## Ba8(O2)9 [Fmmm], start: HSE06
GW (G0W0 from HSE06) results
theoretical band gap: 1.77 eV

## Li6 O6 Os1 [R-3]
r²SCAN results
theoretical band gap: 0.20 eV

## Bi5 Li7 Mg4 [I-4]
HSE results
theoretical band gap: 1.18 eV

## SrMgRhH6 [F-43m]
r²SCAN results
theoretical band gap: 0.00 eV

## MgSn2F6 [R3]
DD-r²SCANH with spin-orbit coupling results
theoretical band gap: 6.69 eV

## NaOH·4H2O [Amm2]
r²SCAN+rVV10 results
theoretical band gap: 4.73 eV

## cobalt(II) chloride [P-3m1]
r²SCAN+rVV10 results
theoretical band gap: 1.49 eV
experimental value: CoCl2 (R-3m): optical gap = 3.35 eV (single crystal, charge-transfer absorption edge)

## Cu4 Gd1 In1 [F-43m]
GGA-PBE results
theoretical band gap: 0.00 eV

## Ac2 Co1 Ni1 O6 [C2/m]
r²SCAN+U results
theoretical band gap: 0.08 eV

## Cs2CoVCl6 [Pmma]
r²SCAN+U+rVV10 results
theoretical band gap: 1.43 eV

## Hf2 Hg1 Se1 [P-6m2]
r²SCAN results
theoretical band gap: 0.00 eV

## Al1 Ba1 F6 Rb1 [P6_3mc]
r²SCAN results
theoretical band gap: 8.64 eV